Calculated properties

According to DFT-PBE, ordered In₀.₇₅Ga₀.₂₅N (Cm) ((001)-plane biaxial strain: +1.2%) has an energy relative to the unstrained cell of 2.853 meV/atom and a mean in-plane stress, positive in tension of 2.511 GPa.

At the HSEsol level, zinc oxide (ZnO) (ε = +2.4% along [0001], all other strain components zero) shows a computed smallest direct gap of 2.214 eV. Measurements on unstrained ZnO (P63mc) find a band gap of 3.4 eV (0 K).

At the LDA (VWN) level, ordered PtS₀.₅Se₀.₅Te (Pm) shows a density of states within about 0.2 eV of the Fermi level of 0.329 states/eV per atom.

At the DFT-PBEsol level, CuAlTi₂O₆ (R3) shows a lowest optical phonon at the zone centre (negative if imaginary) of 85.79 cm⁻¹.

At the r2SCAN+D3(BJ) level, potassium metaantimonate (KSbO₃) (Pnma) (remark: doubtful: it includes the strain energy of another functional's geometry) shows an energy relative to the R-3 structure of 68.20 meV/atom.

At the DFT-PBEsol level, Ni₂NBr (P3m1) (remark: doubtful: it includes the strain energy of another functional's geometry) shows a formation energy of 0.2 eV/atom.

At the DFT-PBE level, ordered GaP₀.₅As₀.₂₅Sb₀.₂₅ (Pmm2) ((100)-plane biaxial strain: -1%) shows a volume of 23 Å³/atom.

According to DFT-PBEsol, Ti₅W₃C₄ (R3m) ((0001)-plane biaxial strain: +0.5%) has a density of states within about 0.4 eV of the Fermi level of 0.673 states/eV per atom, an energy relative to the unstrained cell of 0.771 meV/atom and a mean in-plane stress, positive in tension of 1.978 GPa.

According to DFT-PBEsol, Nb2SeC (Imm2) has a volume of 14 Å³/atom.

According to DFT-PBE, ferberite (iron tungstate) (P2/c) (alternating spin-up and spin-down (001) planes) has a largest spin moment on one atom of 3.522 μB. Measurements on FeWO4 (P2/c) find an ordered moment of 4.75 μB (for Fe, 30 K, neutron powder diffraction).

According to MACE-MPA-0 (machine-learned potential), PdCo₂ (C2/c) has a formation energy of 0.1 eV/atom.

According to AM05, NiMoAl10 (P312) has a volume of 15 Å³/atom.

At the DFT-PBE level, Na2O (Pnma) (+2% uniaxial strain along [100]) shows a volume of 14 Å³/atom. Measurements on unstrained Na2O (Fm-3m) find a volume of 14.25 Å³/atom (diffraction).

At the SCAN level, IrCu (P6̄m2) (lattice parameters set to NiCu values) shows a density of states within about 0.2 eV of the Fermi level of 0.814 states/eV per atom and a mean Fermi velocity of 4.147 10⁵ m/s.

At the DFT (LDA) level, niobium-tin (Nb₃Sn) (Pm3̄m) (remark: doubtful: the k-mesh, or the interpolation on it, may be too coarse) shows a density of states within about 0.2 eV of the Fermi level of 0.995 states/eV per atom and a mean Fermi velocity of 3.138 10⁵ m/s.

At the HSE06@PBE level, Mg₅ZnO₆ (P2/m) (uniaxial [001] strain of -1.2%) shows a computed smallest direct gap of 5.481 eV.